Computed values

PBE+D3 gives the H_i⁰ defect in ordered Rb0.5K0.5H (R-3m, No. 166) (cell size N_atoms = 28) a net spin magnetization integrated over the cell of 1 μB and a largest local spin magnetic moment μ_spin of 0.137 μB. r2SCAN meta-GGA gives a neutral Ge vacancy in SnGe2Si3N8 (C2) (28-atom cell) an average displacement of first-nearest-neighbor atoms away from the defect site of 0.135 Å and a largest displacement of a host atom of 0.353 Å. DFT (PBE) predicts that Si2GeO6 (C222) (remark: doubtful: it includes the strain energy of another functional's geometry) has a formation energy referenced to the P6222 phases of SiO2 and GeO2 of 4.747 meV per atom. DFT (PBEsol) gives W substituting for Zr in ZrTiN2 (P3m1) (1 in 9) a density of electronic states g(E) within roughly 0.4 eV on either side of the Fermi level of 0.332 states/eV per atom. DFT (PBE) predicts that ZrVMnOs (F-43m, No. 216) has a cell volume per atom of 15 Å³ per atom. DFT (PBEsol) predicts that the YAlO3 (11-20) surface (R-3c, No. 167) (slab thickness = 10.5 Å) has a CBM depth below vacuum of 2.5 eV. PW91 gives fcc Fe (Fm-3m) (remark: not the ground state) a total magnetic moment per atom of 1.1 μ_B/atom. As measured, Fe (fcc, Fm-3m) has a saturation moment per atom of 2.5 μB (film, metastable fcc, epitaxial, high-spin, lattice constant 3.65 A). DFT (PBE) predicts that the CdTaVO6 (010) surface (Cm, No. 8) (slab thickness = 7.4 Å) has a CBM depth below vacuum of 4.4 eV. PET-OMAD-S (machine-learned potential) predicts that an isolated sheet of ordered W0.5Mo0.5Te1.5S0.5 has a mixing energy relative to isostructural WMoTe4 and WMoS4 sheets of -23.77 meV per atom. DFT (PBEsol) predicts that the B_Si defect (site 1 of 2) in ordered Ge0.75Si0.25 (P3m1, No. 156) (1/8 substitution) has a unit-cell edge length a of 3.923 Å, a c-axis lattice parameter of 12.93 Å, an average nearest-neighbor distance at the 4-coordinate dopant site of 2.154 Å and a relative variation of the volume per atom of -2.676 %. PBE0 gives ThOSe (P4/nmm, No. 129) a calculated maximum gap around the Fermi energy of 2.353 eV and a calculated highest occupied to lowest unoccupied eigenvalue gap of 2.353 eV. In the lab, ThOSe (P4/nmm) shows a band gap of 1.65 eV (single crystal, single-crystal optical absorption). RPBE gives HfSnO4 (C2/m, No. 12) an E_form of -2.3 eV atom⁻¹.